Calculated properties

We ran DFT-PBEsol on Hf2Zr6SiCN4 [#5] and found that its computed band gap is 0.00 eV.
When ordered Ba0.25Sr0.75O [#38] is calculated with evGW0@r2SCAN, the computed band gap is 3.57 eV.
When TaAg [Pm-3m] is calculated with SCAN, the computed band gap is 0.00 eV.
We ran optPBE-vdW on a (0 1 0)-oriented ordered InGaS0.5Te2.5 surface [#8] (6.2 Å thick film) (remark: doubtful: the cells may differ in a second way, such as a distortion that only some of them made, so their differences needn't come from the stated change) and found that its computed band gap is 1.21 eV.
When the (0001) surface of CoTiO3 [R-3] (9.2 Å film) is calculated with DFT-PBEsol, the computed band gap is 0.00 eV. In the lab, bulk CoTiO3 (R-3) shows a band gap of 2.2 eV.
We ran HISS on a (100)-cut slab of Pt2Al (≈11 Å thick, Pt → Au substitution at the outermost Pt sites) and found that its computed band gap is 0.00 eV.
We ran DFT-r2SCAN on Fe3CoNi [#99] and found that its computed band gap is 0.00 eV.
When a (11-20)-oriented LaYPS surface [#160] (10.1 Å thick film) is calculated with DFT-HSE06, the computed band gap is 0.00 eV.
When Y6Lu2O [Fm-3m] is calculated with MS1, the computed band gap is 0.00 eV.
When a (0 1 0)-oriented Be2ZnSe3 surface [#9] (11.3 Å thick film) is calculated with HSEsol, the computed band gap is 3.40 eV.
When a 2D sheet of orthorhombic TlBr (4 layers thick) is calculated with DFT (LDA), the computed band gap is 2.01 eV. When bulk TlBr (cubic, Pm-3m) is measured, the band gap is 2.64 eV (4.2 K).
When the (100) surface of Ti2Si [I4/mcm] (6.1 Å film) is calculated with DFT-HSE06, the computed band gap is 0.00 eV.
We ran DFT-HSE06 on a (0 1 0)-oriented GaAl2As2Sb surface [#44] (18.5 Å thick film) and found that its computed band gap is 1.19 eV.
We ran DFT-PBEsol on a (1 1 0)-oriented U2PtC2 surface [#139] (4.9 Å thick film) and found that its computed band gap is 0.00 eV. As measured, bulk U2PtC2 (I4/mmm) has a band gap of 0 eV (a metal, no gap).
We ran DFT-PBEsol on Ni2V2O7 [#15] (remark: not the ground state) and found that its computed band gap is 0.18 eV.
When a (1 0 0)-oriented Sr2Sb surface [#139] (7.4 Å thick film) is calculated with EV93, the computed band gap is 0.00 eV.